Computed values

| compound | space group | case | functional | mean atomic volume [Å^3/atom] | experiment |
|---|---|---|---|---|---|
| Ga4PAs2Sb | I-4 | - | GFN1-xTB (tight binding) | 24.7 | - |
| IrRhCuSi | F-43m | - | DFT-LDA | 12.3 | - |
| Sc2S | P4/nmm | - | HSE03 | 20.4 | - |
| Pt | - | ε_[001] = +1%, uniaxial | WC | 15.2 | unstrained Pt (Fm-3m): volume 15.08 Å³/atom (diffraction) |
| LaCu2InO4 | P-3m1 | -3% biaxial strain in the (0001) plane | r2SCAN meta-GGA | 15.4 | - |
| Ca2CoO3 | Immm | - | CHGNet 0.3.0 (machine-learned potential) | 12.9 | Ca2CoO3 (Cm): volume 19.71 Å³/atom (diffraction) |
| vacancy-ordered double perovskite Cs2SnBr6 | Fm-3m | - | GGA-PBEsol | 35.1 | - |
| AgHg2LuSe2S2 | Cm | - | HSE06 hybrid DFT | 27.8 | - |
| Na2YAuI5Br | P1 | - | PET-OMat-S (machine-learned potential) | 39.4 | - |
| In2Ga2As3Sb | P3m1 | - | r²SCAN+D3(BJ)-ATM | 26.9 | - |
| Cd5SSe4 | I-4m2 | - | GGA-PBEsol | 27.4 | - |
| MgZrO3 | R3c | - | SG4 | 11.4 | - |